Calculated properties

r²SCAN gives Ta2Fe2Ru3 (I4/mmm) a cell volume per atom of 14.7 A^3/atom. r2SCAN+U predicts that Ba4Fe4MoO4(SO4)7 (P1) (remark: the magnetic order is undecided) has a largest local moment of 3.50 Bohr magnetons, a μ0M of 0.00 T and an E(lowest non-FM order) − E(FM) of -0.8 meV per magnetic atom. r²SCAN gives hexagonal Mn3Sn (P63/mmc) a largest local moment of 3.90 Bohr magnetons, a μ0M of 0.00 T, an absolute value of the spin polarization at EF of 0.00 % and an E(lowest non-FM order) − E(FM) of -37 meV per magnetic atom. As measured, it has an ordered moment of 3 μB (hexagonal, AB-stacked breathing kagome, for Mn, neutron diffraction). the study of doping limits (r2SCAN, against HSE06's band edges) gives Ca11Al14O32 (C2) an n-type pinning energy below the CBM of -0.97 eV and an E_pin(p-type) − E_VBM of 2.53 eV. r²SCAN predicts that LiTaWO6 (R3) has a B0 of 101 GPa. r²SCAN gives NaLi3WO5 (P-1) a magnetic moment of 0.00 μB/atom. vdW-DF3-opt2 gives LaN (P4/nmm) a heat of formation of -1.49 eV atom⁻¹. Experimentally, LaN (Fm-3m) has a formation enthalpy of -303 kJ/mol (298 K). r²SCAN gives Ra3Ge2Po6 (R-3c) a B0 of 17 GPa. r²SCAN predicts that Sr7Y5Os4O24 (P1) has a heat of formation of -2.77 eV atom⁻¹. PET-MAD gives a (010)-oriented surface of Zn15PdTe15 (Pmn21) a machine learning force field (MLFF) energy of nondissociative H2S adsorption at MLFF-relaxed geometries of -0.75 eV. HSE06 (on a learned potential's structures, which DFT didn't relax again where its forces were small, with any size correction from that potential's own relaxations, and in HSE06's lattice) gives Be2SiO4 (Cc) (ion: Cu, by: interstitial, directions: 1) a HSE06 diffusion barrier for interstitial copper along the most favourable path of 2.09 eV. r2SCAN+rVV10 predicts that InAsO4 (C2/m) has a cell volume per atom of 13.2 A^3/atom.